{"compound": "Al3SbAs2", "space_group": "P-3m1", "system": "P-3m1 order with 33% unlike pairs", "method": "DFT-LDA", "density of states within about 0.4 eV of the Fermi energy [states/eV per atom]": 0.323}
{"compound": "monoclinic SnGe₅Se₁₂", "space_group": "C2", "system": "uniaxial [100] strain of +1%", "method": "HSE06 hybrid DFT", "calculated minimum direct band gap [eV]": 2.600}
{"compound": "Bi6O8Se", "space_group": "R-3", "method": "MACE-MPA-0 (machine-learned potential)", "remark": "without LO-TO splitting", "ω_max(Γ) [1/cm]": 503}
{"compound": "tetragonal Ag₄InSn₂Sb", "space_group": "I4/mmm", "method": "r2SCAN+rVV10", "ΔHf [eV/atom]": 0.21}
{"compound": "triclinic C₇H₅NS₅", "space_group": "P-1", "method": "rVV10", "conduction-band effective mass [m0]": 1.26}
{"compound": "monoclinic PdAuAg₂Sn₆", "space_group": "P2", "system": "uniaxial [100] strain of -1.6%", "method": "DFT (PBEsol)", "density of states within about 0.2 eV of the Fermi energy [states/eV per atom]": 0.417, "strain energy Es [meV per atom]": 0.692, "uniaxial tensile stress (negative in compression) [GPa]": -0.345}
{"compound": "Fe2Te3", "space_group": "R-3", "method": "DFT (PBEsol)", "density of states within about 0.2 eV of the Fermi energy [states/eV per atom]": 0.915, "spin polarisation in the vicinity of the Fermi level [%]": -14.96, "max. atomic spin moment ms [μB]": 2.131}
{"compound": "TlLi2BiCl6", "space_group": "R-3", "system": "at 0.5 GPa", "method": "DFT (PBEsol)", "conduction-band effective mass [m0]": 0.72}
{"compound": "hexagonal HfS₂", "space_group": "P6₃/mmc", "method": "HSE06+BSE", "lowest direct exciton binding energy [eV]": 0.335}
{"compound": "cubic Y₂V₂O₇", "space_group": "Fd-3m", "method": "DFT (PBEsol)", "density of states within about 0.4 eV of the Fermi energy [states/eV per atom]": 0.478, "spin polarisation in the vicinity of the Fermi level [%]": 97.93, "max. atomic spin moment ms [μB]": 0.812}
{"compound": "tetragonal Ti₃Cu₂Al", "space_group": "P4/mmm", "method": "PET-OMat-S (machine-learned potential)", "elastic tensor component C44 [GPa]": 77.47, "Poisson's ratio (Voigt–Reuss–Hill average)": 0.335, "longitudinal sound speed in the polycrystalline material [km s⁻¹]": 5.633, "polycrystalline transverse sound velocity [km s⁻¹]": 2.804, "ΘD (elastic) [K]": 380.0}
{"compound": "orthorhombic TiAg₆Al", "space_group": "Pmm2", "method": "PET-OMat-S (machine-learned potential)", "ΔHf [eV/atom]": 0.02}
{"compound": "orthorhombic TaTi₃C₂Ge₂", "space_group": "Pmm2", "system": "uniaxial [001] strain of -0.8%", "method": "r2SCAN meta-GGA", "strain energy Es [meV per atom]": 0.807, "uniaxial tensile stress (negative in compression) [GPa]": -2.035}
{"compound": "orthorhombic Ti₃MoCN", "space_group": "Amm2", "method": "HSE06 hybrid DFT", "calculated energy gap [eV]": 0.00}
{"compound": "monoclinic Be₂Cd₂Se₃Te", "space_group": "C2", "method": "PET-MAD-S 1.6+D3(BJ) (machine-learned potential)", "lowest optical phonon frequency at Γ (imaginary shown as negative) [1/cm]": 57.07}
{"compound": "monoclinic Au₃Ni₄", "space_group": "C2/m", "method": "PET-OMat-S (machine-learned potential)", "ΔHf [eV/atom]": 0.10}
{"compound": "tetragonal EuOI", "space_group": "P4/nmm", "method": "HSE06+D3(BJ)", "max. atomic spin moment ms [μB]": 5.910}
{"compound": "B1 AlN", "system": "uniaxial [110] strain of -2%", "method": "r2SCAN meta-GGA", "hole effective mass (harmonic mean over directions) [m0]": 0.587, "strain energy Es [meV per atom]": 6.547, "uniaxial tensile stress (negative in compression) [GPa]": -12.74}
{"compound": "orthorhombic FePtPd₁₄", "space_group": "Amm2", "method": "r2SCAN meta-GGA", "density of states within about 0.4 eV of the Fermi energy [states/eV per atom]": 1.173, "spin polarisation in the vicinity of the Fermi level [%]": -37.40, "max. atomic spin moment ms [μB]": 3.622}
{"compound": "triclinic SnTeS₄", "space_group": "P-1", "system": "+0.5% equibiaxial strain in (100)", "method": "HSE06+D3(BJ)", "calculated energy gap [eV]": 1.48}
{"compound": "tetragonal HoNi₉Si₂", "space_group": "I4₁/amd", "method": "DFT (PBE)", "ΔHf [eV/atom]": -0.49}
{"compound": "tetragonal CaSnO₃", "space_group": "I4/mcm", "method": "HSE06 hybrid DFT", "calculated energy gap [eV]": 4.06, "lab value": "CaSnO3 (Pnma): optical gap 4.44 eV (at an unstated temperature)"}
{"compound": "rhombohedral ordered ErTe₀.₅S₀.₅", "space_group": "R-3m", "method": "PET-OMat-S (machine-learned potential)", "cell volume per atom [Å3/atom]": 24.3}
{"compound": "Co2Nb3Ge4", "space_group": "C2/m", "system": "on the lattice of Co2Hf3Ge4", "method": "BEEF-vdW", "density of states within about 0.2 eV of the Fermi energy [states/eV per atom]": 0.645, "spin polarisation in the vicinity of the Fermi level [%]": -12.15, "max. atomic spin moment ms [μB]": 0.527}